a ZnCdMg₂Te₄(11-20) slab (No. 160) (4.5 Å slab) was studied in optB88-vdW (remark: doubtful: it includes the strain energy of another functional's geometry), where its surface energy equals 0.37 J/m².
Within PBEsol, Fe₂Mo₃Cr (No. 38) is found to have a mean distance from Mo to its 8 nearest neighbours of 2.599 Å.
Within GAM, Sn₆Cu₅Co (No. 148) is found to have a density of states within about 0.4 eV of the Fermi level of 0.458 states/eV per atom.
Within LAK, Sn₅C₃Ge₂ (No. 156) is found to have a density of states within about 0.4 eV of the Fermi level of 0.158 states/eV per atom.
Within PBEsol, an AlNb₄SiC₂(11-20) slab (No. 187) (6.3 Å slab) is found to have a density of states within about 0.2 eV of the Fermi level of 0.644 states/eV per atom.
Cl substituting for I in ZrIBr2 (Amm2) (1 in 8) was studied in optB88-vdW (remark: doubtful: it includes the strain energy of another functional's geometry), where its substitution energy equals -0.84 eV.
a RuBe₂(10-10) slab (No. 194) (3.7 Å slab) was studied in r²SCAN, where its mean distance to the nearest neighbour equals 2.209 Å, its distance between the film's outermost nuclei equals 2.608 Å and its shortest distance between two atoms equals 2.059 Å.
A nanosheet of BiInS (No. 12) (5 layers thick) was studied in optB88-vdW, where its calculated smallest direct gap equals 0.716 eV.
A P dopant on an O site in TiSnBa₂O₆ (No. 225) (with 4.17% phosphorus) was studied in HSE06, where its calculated widest gap near the Fermi level equals 1.259 eV, its calculated gap between filled and empty levels equals 1.025 eV, its net spin moment of the cell equals 1 μB and its largest spin moment on one atom equals 0.354 μB.
A Mg dopant on a Zn site (site 1 of 3) in Zn₃CdSe₄ (No. 8) (1/12 substitution) was studied in SevenNet-l3i5 (machine-learned potential), where its substitution energy equals -1.03 eV.
Within r²SCAN, a (100) slab of PdF₄ (~12 Å thick) is found to have an ionization potential of 9.04 eV.
Within GFN1-xTB (tight binding), a Cr dopant on a Mo site (next to 3 S and 3 Se) in Mo₃WS₄Se₄ (No. 44) (1/6 substitution) (remark: doubtful: it relaxed to a cell whose proportions differ from the given one's by over 8%) is found to have a calculated widest gap near the Fermi level of 0.574 eV and a calculated gap between filled and empty levels of 0.574 eV.
A S dopant on a Te site (site 1 of 2) in Zn₂Cd₂SeTe₃ (No. 5) (1/12 substitution) was studied in r2SCAN+SOC (remark: doubtful: it includes the strain energy of another functional's geometry), where its substitution energy equals -0.40 eV.
Ni₄CoFe₂ (No. 139) was studied in PBEsol (remark: without LO-TO splitting), where its top optical phonon equals 306 cm⁻¹.
Within r2SCAN+SOC, Al substituting for B in MnB2TiO6 (R-3) (12.5% Al) is found to have a net spin moment of the cell of 20 μB, a largest spin moment on one atom of 4.558 μB and a largest orbital moment on one atom, in size of 0.001 μB.
A neutral vacancy on the Au sublattice in Cu₄AuHf (No. 216) (24-atom host supercell, chemical potentials taken from the elemental phases) was studied in r²SCAN, where its defect formation energy equals 2.79 eV.
a CoNb₈(100) slab (No. 139) (19.2 Å slab) was studied in PBEsol, where its work function equals 3.79 eV.
A Ni dopant on a Co site in Heusler AlCo₂Ta (1/16 substitution) was studied in PBEsol, where its density of states within about 0.4 eV of the Fermi level equals 0.599 states/eV per atom, its spin polarisation near the Fermi level equals 0.12 %, its net spin moment of the cell equals 13.14 μB and its largest spin moment on one atom equals 0.991 μB.
In experiments on HfSi (Pnma), the volume is 16.97 Å³/atom (diffraction). Within SevenNet-l3i5 (machine-learned potential), FeB-type HfSi (No. 62) is found to have a volume of 17.2 Å³ per atom.
A neutral vacancy on the F sublattice (site 2 of 2) in a sheet of ReOF₂ (periodic cell with 32 atoms) was studied in HSE06, where its calculated widest gap near the Fermi level equals 0.385 eV.
Within HSE06, the neutral H interstitial in Ag₂TeS (No. 36) (32-atom host supercell, chemical potentials taken from the elemental phases) (remark: doubtful: it includes the strain energy of another functional's geometry) is found to have a defect formation energy of 0.60 eV.
Na₂KCs₃P₃H₃ (No. 146) was studied in LDA (remark: doubtful: it includes the strain energy of another functional's geometry), where its energy of mixing from CsNaPH and CsKPH in the P3m1 structure equals 0.862 meV/atom.
In experiments on undoped CuCNS (P63mc), the band gap is 3.6 eV. Within PBE0, Na substituting for Cu in CuCNS (P63mc) (1 in 8) is found to have a calculated widest gap near the Fermi level of 4.221 eV and a calculated gap between filled and empty levels of 4.221 eV.
A neutral As-on-Ga antisite (site 1 of 6) in Ga8As5Sb3 (Pmm2) (32-atom cell) was studied in B3LYP (remark: doubtful), where its net spin moment of the cell equals 0.250 μB and its largest spin moment on one atom equals 0.040 μB.
a MoNbCr₂N₄(11-20) slab (No. 156) (5.6 Å slab) was studied in PBEsol (remark: doubtful), where its work function equals 4.13 eV.
Sn₈CdMgTe₁₀ (No. 83) was studied in PET-MAD-S 1.6 (machine-learned potential), where its volume equals 31.5 Å³ per atom.
GaInS₂ (No. 15) was studied in WC, where its volume equals 23.0 Å³ per atom.
Within r²SCAN, the (001) surface of MgCd4O5 (I4/m) (9.2 Å film) is found to have an ionization potential of 4.98 eV.
Within r²SCAN, a neutral Sc vacancy (10-fold site) in Sc2CoSi2 (C2/m) (30-atom cell) is found to have a mean outward shift of the defect site's first shell of neighbours of -0.017 Å and a largest shift of a host atom of 0.093 Å.
Within r²SCAN, the (001) surface of YScN2 (I41/amd) (7.0 Å film) is found to have a calculated smallest direct gap of 0.754 eV.
Within r2SCAN+D3(BJ), a neutral vacancy on the Zr sublattice in NbTaZr₂Te₈ (No. 164) (periodic cell with 36 atoms) is found to have a mean outward shift of the defect site's first shell of neighbours of 0.334 Å and a largest shift of a host atom of 0.860 Å.
A neutral vacancy on the Mg sublattice in MgRbSb (No. 129) (periodic cell with 48 atoms) was studied in r²SCAN, where its mean outward shift of the defect site's first shell of neighbours equals 0.049 Å and its largest shift of a host atom equals 0.190 Å.